Simulation summary

formula  space group  system  experiment  functional  remark  result
Mg2Zn3SeTe4  Imm2  -  -  revPBE+D3  -  volume 29 Å³/atom
Ge5 Si1  I4̄m2, no. 119  at 1.5 gigapascals  -  GFN1-xTB (tight binding)  without LO-TO splitting  top zone-centre optical mode 328 1/cm
Ba1 O2 S1 V1  Pmm2, no. 25  uniaxial ε_[010] = +2.25%, ε⊥ = 0  -  DFT-PBEsol  -  DOS within ~0.2 eV of EF 0.445 states/eV per atom; DOS spin polarization near EF 78.58 %; maximum local spin moment 0.732 μB
Li2ZnZrH8  P-1  at 5 GPa  -  DFT-PBE  -  calculated smallest valence-to-conduction band gap at the same k-point 2.108 eV
Eu1 Sn3  P4/mmm, no. 123  -  -  DFT-PBEsol  -  magnetization M 0.0 μB per atom
hexagonal close-packed Rh  -  -  Rh (Fm-3m): volume = 13.75 Å³/atom (diffraction)  TPSS  -  volume 14 Å³/atom
WMo  Cmme  -  -  DFT-PBEsol  -  lowest optical phonon frequency at Γ (imaginary shown as negative) 104.4 1/cm
Mo1 S2 Te2 W1  P6̄m2, no. 187  -  -  rev-vdW-DF2  -  ΔEf -0.5 eV atom⁻¹
La2V2O9  C2/m  -  -  DFT-PBEsol  -  minimum first-shell distance around La 2.265 Å; maximum distance from La to its first-shell neighbors 2.627 Å
galena (PbS)  -  -  band gap = 0.41 eV (cubic, 298 K)  GW (G₀W₀@PBE)  -  calculated band gap Eg 0.6 eV
CoSb3  Im-3  -  density = 7.64 g/cm³ (skutterudite), a = 9.03 Å (skutterudite, powder, pristine, never compressed)  DFT-PBE  -  crystal density 7.451 g/cm3; average nearest-neighbor distance ⟨dNN⟩ 2.539 Å; cell parameter a 9.111 Å; mean distance d_avg of the 4 nearest atoms from the Sb site 2.755 Å
Co3 Pd1  R3̄m, no. 166  -  -  rSCAN  -  magnetization M 1.5 μB per atom
Cs4 S4 Sn1  P4̄3m, no. 215  -  -  PET-MAD-S 1.6 (machine-learned potential)  -  ΔEf -1.2 eV atom⁻¹
Fe1 Nb1 O6 Sn2  P4/mmm, no. 123  -  -  DFT-PBE  -  magnetization M 0.4 μB per atom
Ga2 Rh1 Ru1  Fm3̄m, no. 225  -  -  DFT (LDA)  -  volume 13 Å³/atom
theta-Ni2Si  P63/mmc  -  -  r2SCAN+rVV10  -  DOS within ~0.2 eV of EF 0.546 states/eV per atom